Calculated properties

Nb$_{5}$SiC$_{6}$ (P31m)
functional: MACE-MPA-0 (machine-learned potential)
bulk modulus: 228 GPa

PbTlLi$_{2}$ (Fm$\bar{3}$m), at the lattice parameters of Li$_{2}$CdPb
functional: PBE
bulk modulus: 44 GPa

MnFeNi2 (Pmmm)
functional: SevenNet-l3i5 (machine-learned potential)
bulk modulus: 141 GPa

ordered GaTe$_{0.25}$Se$_{0.75}$ (P3m1)
functional: PBE+D3(BJ)
bulk modulus: 30 GPa

MoCdSr$_{2}$S$_{6}$ (I4/m)
functional: PET-OMat-S (machine-learned potential)
bulk modulus: 58 GPa

PtSi (Fm$\bar{3}$m)
functional: PBE
bulk modulus: 164 GPa

BiSbSTe$_{2}$ (R3m)
functional: r²SCAN+D4
bulk modulus: 33 GPa

ZrSi$_{5}$C$_{2}$Ge$_{4}$ (Pm)
functional: PET-MAD-S 1.6 (machine-learned potential)
bulk modulus: 92 GPa

ordered Ta$_{0.5}$Nb$_{0.5}$P (C2)
functional: PET-OMat-S+D3(BJ) (machine-learned potential)
bulk modulus: 208 GPa

Sn3Ge3Si2 (P3m1)
functional: GFN1-xTB (tight binding)
bulk modulus: 64 GPa

SnSi4Ge5 (R3m)
functional: PET-OMat-S (machine-learned potential)
bulk modulus: 64 GPa

InGa4AlSb6 (P3m1)
functional: MACE-MPA-0 (machine-learned potential)
bulk modulus: 47 GPa

AlYO$_{3}$ (Imma)
functional: SevenNet-0 (machine-learned potential)
bulk modulus: 182 GPa
observed: AlYO3 (Pnma): bulk modulus = 204 GPa (room-temperature measured value quoted from Poirier)

TiCo2Hg (Fm-3m), on the lattice of TiCo2Sn
functional: r2SCAN
remark: doubtful
bulk modulus: 153 GPa

B2 HfPt (Pm-3m)
functional: MACE-MPA-0 (machine-learned potential)
bulk modulus: 171 GPa

ordered Ge$_{0.25}$Si$_{0.75}$ (P$\bar{4}$m2)
functional: LDA
bulk modulus: 90 GPa